DFT results

Crystal  Symmetry  System  Method  Volume [Å³/atom]  measured
Ba2TiO4  P2_1/c  -  GGA-PBEsol  17  volume = 17.61 Å³/atom (diffraction)
KSr2Ni5Ge5  P4/nmm  no spin  r²SCAN+rVV10  20  -
WO3  Amm2  -  r2SCAN meta-GGA  14  WO3 (P21/c): volume = 13.22 Å³/atom (diffraction)
Ta28HgTe4Se4  P-42m  -  r²SCAN+rVV10  21  -
KLiRh2Pb5  I4/mcm  -  r2SCAN meta-GGA  26  -
rhombohedral Ca3SiO5  -  -  r2SCAN meta-GGA  14  volume = 13.10 Å³/atom (diffraction)
K2PdTl2  Cmce  -  optB86b-vdW  33  -
Li9Ir8Al19  P-31m  -  r2SCAN meta-GGA  14  -